Simulation summary

Formula & Symmetry & System & measured & Method & Remark & Result \\
\hline
CuNb2Se6 & C2/m & ultrathin sheet, 2L & - & rVV10 & - & density of states within about 0.2 eV of the Fermi energy 0.391 states/eV per atom \\
Ta5NbCd4 & Cmmm & - & - & PBEsol & - & E_f 0.16 eV/atom \\
Nb3TaC3 & Cmcm & - & - & r²SCAN+SOC & doubtful: it includes the strain energy of another functional's geometry & E_f -0.65 eV/atom \\
BaGe7P12 & R-3 & - & band gap = 1.6 eV (powder, diffuse reflectance) & revPBE0 & - & computed energy band gap 2.34 eV \\
In2S3 & R-3c & - & In2S3 (I41/amd): band gap = 2.1 eV & HISS & - & computed largest gap near E_F 2.061 eV; computed E_gap (HOMO-LUMO) 2.061 eV \\
Ni2InSn3 & Pn-3m & - & - & HSE06 & - & bulk modulus K 91 GPa \\
Be4CdTe5 & I-4m2 & (100) face, d_slab = 6.1 Å & - & HSE06 & - & surface energy σ 0.39 J m-2 \\
Hg3ZnSe2Te2 & R3m & (11-20) face, d_slab = 4.4 Å & - & r²SCAN & - & E_vac − E_VBM 5.51 eV \\
ScNi4As2 & P42/mnm & yttrium dopant on a scandium site (Y_Sc), 1/4 substitution & - & OFR2 & doubtful: it includes the strain energy of another functional's geometry & substitution energy E_sub -0.34 eV \\
Ti2AgAl3 & R-3m & silicon dopant on an aluminum site (Si_Al), 1/12 substitution & - & HSE06 & - & substitution energy E_sub 0.18 eV \\
RbAg3S2 & C2/m & iodine dopant on a sulfur site (I_S) (site 2 of 2), 1/12 substitution & - & PBEsol & - & computed largest gap near E_F 0.233 eV; computed E_gap (HOMO-LUMO) 0.000 eV \\
Pt2Si & P31m & gold dopant on a platinum site (Au_Pt) (11-fold site), 1/18 substitution & - & PBEsol & - & substitution energy E_sub 0.55 eV \\
FeCo2PdNi4 & P-4m2 & - & - & BEEF-vdW & - & density of states within about 0.4 eV of the Fermi energy 1.097 states/eV per atom; degree of spin polarisation around E_F -66.72 %; maximum spin magnetic moment on a single atom 2.718 μB \\
KRbCoF6 & F-43m & - & - & CHGNet 0.3.0 (machine-learned potential) & - & polycrystalline shear modulus in the Voigt-Reuss-Hill approximation 5.83 GPa; VRH-averaged elastic modulus E 16.02 GPa; highest phonon frequency at q = 0 for the cell used in the calculation 423.6 cm^-1; E_mix (ref. Rb2CoF6 and K2CoF6, both Fm-3m) 1.726 meV atom⁻¹; isotropic Poisson ratio (VRH) 0.373; longitudinal sound velocity v_l (polycrystalline) 2.984 km s⁻¹ \\
MnAsSe & P21/c & (001) surface, 5.3 Å film & - & LDA & doubtful: it includes the strain energy of another functional's geometry & surface energy σ 0.82 J m-2 \\
AgBiF4 & I41md & tin dopant on a bismuth site (Sn_Bi), 1/4 substitution & - & AM05 & doubtful: it includes the strain energy of another functional's geometry & substitution energy E_sub 0.53 eV \\
ZrTaN3 & Pnma & (001) face, d_slab = 12.0 Å & - & HLE17 & - & electron affinity 5.62 eV \\
BaMgAuGa2 & Imm2 & - & - & r²SCAN & - & volume per atom 23.6 Å³ per atom \\
PtNi5 & P-3m1 & (10-10) face, d_slab = 6.6 Å & - & r²SCAN & - & computed energy band gap 0.00 eV \\
Ti3Nb2C2N3 & I4/mmm & - & - & r²SCAN & - & a-axis length 3.073 angstrom; length of lattice vector c 21.74 angstrom \\
Hf2SnGeO8 & I-4m2 & - & - & PBEsol & doubtful & hole eff. mass (directional harmonic avg.) 1.614 m₀ \\
Ca2BeN2 & I4/mmm & (100) face, d_slab = 3.5 Å & - & r²SCAN & - & electron affinity 1.28 eV \\
Pb2MgN6Ge6O6 & R-3 & - & - & HSE06 & - & density 4.828 g/cm³; mean nearest-neighbour (NN) spacing 1.826 angstrom; a-axis length 8.580 angstrom; length of lattice vector c 17.07 angstrom; average distance from Pb to its 6 nearest neighbors 2.736 angstrom \\
GeS2 & Fdd2 & selenium dopant on a germanium site (Se_Ge) (site 1 of 2), 1/12 substitution & - & LDA & doubtful: it includes the strain energy of another functional's geometry & substitution energy E_sub 2.30 eV \\
SrScSb & P4/nmm & (100) face, d_slab = 4.5 Å & - & PET-OMat-S (machine-learned potential) & - & surface energy σ 0.61 J m-2 \\
Ba2Sr2Zn & I4/mmm & (001) face, d_slab = 13.4 Å & - & HSE06 & - & density of states within about 0.2 eV of the Fermi energy 1.168 states/eV per atom \\
Rb2CaCl2I2 & I4/mmm & (100) face, d_slab = 13.3 Å & - & r²SCAN & - & surface energy σ 0.21 J m-2 \\
Ba3Al4 & Immm & - & - & PBEsol & - & volume per atom 33.7 Å³ per atom \\
γ-GaSe & - & rhenium-for-selenium substitution (site 2 of 2), 1 of 14 replaced & - & r²SCAN+rVV10 & - & cell spin magnetic moment 3 μB \\
IrPd3As8 & R-3 & P substituting for As (next to 1 As and 3 Pd), 1 in 16 & - & PBEsol & - & substitution energy E_sub -0.09 eV \\
Cu3Sn2Bi & P63/mmc & - & - & MACE-MPA-0 (machine-learned potential) & - & lowest zone-centre optic mode frequency (negative when imaginary) 33.83 cm^-1 \\
2H-TaS2 & P63/mmc & - & - & HISS & - & density of states within about 0.4 eV of the Fermi energy 0.528 states/eV per atom \\